First-principles data

Within MGGAC, BaAuGe2 (#166) is found to have an electronic density of states near the Fermi level (within about 0.2 eV) of 0.284 states/eV per atom and a Fermi-surface average of v_F of 6.954 10⁵ m/s.

Within LDA, wurtzite-stannite MgCu2SiS4 is found to have a computed direct band gap of 1.671 eV. Experimentally, it has an optical gap of 3.2 eV (at an unstated temperature, by diffuse reflectance).

GeAl2ZrO6 (#164) was studied in PBEsol, where its minimum optical phonon frequency ω_min at the Γ point (imaginary modes negative) equals -92.07 cm-1.

Within HSE06, Mg2RuCd (#44) (on the lattice of Mg2RuIn) is found to have a computed band gap of 0.00 eV.

tau-MnAl (P4/mmm) (-1% uniaxial strain along [100]) was studied in HISS, where its electronic density of states near the Fermi level (within about 0.2 eV) equals 0.317 states/eV per atom, its DOS spin polarization near E_F equals -9.55 % and its maximum spin magnetic moment on a single atom equals 4.324 μ_B. In experiments on unstrained MnAl (τ, P4/mmm), the ordered moment is 1.94 μB (for Mn).

Within r2SCAN, wurtzite CdSe (P63mc) is found to have an a of 4.340 Å, a c of 7.078 Å, a theoretical density of 5.504 g cm⁻³, a mean nearest-neighbour distance of 2.655 Å and a Se–neighbour distance averaged over the 4 closest atoms of 2.657 Å. When CdSe (P63mc) is measured, a = 6.05 Å and the density is 5.6738 g/cm³ (cadmoselite, X-ray density).

Within r2SCAN, Sr2NCl (R-3m) (on the lattice of Ba2NCl) is found to have a mean nearest-neighbour distance of 2.904 Å and an average distance from the Sr site to its 3 nearest neighbors of 2.739 Å.

Within r2SCAN, MgCN2 (R-3m) (at 4 GPa) is found to have a volume of 10.4 Å³/atom.

Ag4Cl3Br (I-42m) (-0.75% uniaxial strain along [001]) was studied in MACE-MPA-0 (machine-learned potential), where its strain-induced change in total energy equals 0.015 meV/atom and its tension-positive uniaxial stress equals -0.022 GPa.

K3H2F (#164) was studied in mBEEF, where its volume equals 22.1 Å³/atom.

Within HSE12, ZnGa2GeN4 (#25) is found to have a computed band gap of 2.18 eV. As measured, ZnGa2GeN4 (alloy, P63mc) has a band gap of 3.02 eV.

Within HSE12s, MoW5Co2 (#115) (remark: doubtful) is found to have a volume of 15.1 Å³/atom.

Ba2InO3F (P4/nmm) was studied in PBEsol, where its volume equals 17.0 Å³/atom.

Within AM05, RbCsHgTe (F-43m) (remark: doubtful) is found to have an electron effective mass m* of 0.32 m_e.

hexagonal close-packed Ru (+1% uniaxial strain along [1-100]) was studied in HSE06, where its computed band gap equals 0.00 eV. Measurements on unstrained Ru (P63/mmc) find a band gap of 0 eV (a metal, no gap).

Sr2LaSbO6 (#12) was studied in PBEsol (remark: without LO-TO splitting), where its highest Γ-point phonon frequency equals 701 cm-1.

CuGaSTe (I212121) was studied in PBEsol+D3 (remark: doubtful: it includes the strain energy of another functional's geometry), where its formation enthalpy equals -0.35 eV atom⁻¹.

half-Heusler TiNiSn was studied in PET-OMAD-S (machine-learned potential), where its polycrystalline longitudinal sound velocity equals 5.410 km/s, its isotropic aggregate V_S equals 3.044 km/s and its Debye temperature (elastic) equals 393.3 K. In the lab, it shows a Debye temperature of 417 K (calorimetric, low-temperature specific heat).

Within r2SCAN+D3(BJ), NbPtMo2S8 (#187) (remark: without LO-TO splitting) is found to have a highest Γ-point phonon frequency of 453 cm-1.

Within LDA, chalcopyrite ZnSnAs2 (#122) (+1% biaxial strain in the (001) plane) is found to have a strain-induced change in total energy of 1.388 meV/atom and an average in-plane stress (tensile positive) of 0.914 GPa.

Within r2SCAN, MnAgZnIn (#99) (remark: doubtful) is found to have an electronic density of states near the Fermi level (within about 0.2 eV) of 0.381 states/eV per atom.

Within optB86b-vdW, Zr2NbMo5 (#12) is found to have an electronic density of states near the Fermi level (within about 0.2 eV) of 0.895 states/eV per atom.

Within r2SCAN, LiO (P-6m2) (at 8 GPa) is found to have a computed direct band gap of 2.928 eV. As measured, LiO (P63/mmc) at ambient pressure has an optical gap of 3.0 eV (powder, 295 K, UV/Vis diffuse reflectance).

laitakarite (Bi4Se3) (+3% biaxial strain in the (0001) plane) was studied in r2SCAN+D3(BJ), where its a equals 4.396 Å, its c equals 39.17 Å, its theoretical density equals 8.151 g cm⁻³, its mean nearest-neighbour distance equals 2.973 Å, its shortest Se–neighbor distance in the first coordination shell equals 2.912 Å and its d_max from Se to its first coordination shell equals 3.106 Å. In experiments on unstrained Bi4Se3 (hexagonal axes, R-3m), a = 4.27, c = 40 Å (single crystal, X-ray diffraction).